{"formula": "omega-Ta", "observed": "Ta (P-421m): volume = 18.34 Å³/atom (diffraction)", "xc": "DFT-PBEsol", "volume [Å³/atom]": 18}
{"formula": "LaAgO2", "sg": "P-6m2", "case": "-1.5% biaxial strain in the (0001) plane", "xc": "DFT-PBEsol", "density of states at the Fermi level [states/eV per atom]": 0.052, "energy relative to the unstrained cell [meV/atom]": 4.765, "mean in-plane stress, positive in tension [GPa]": -3.075}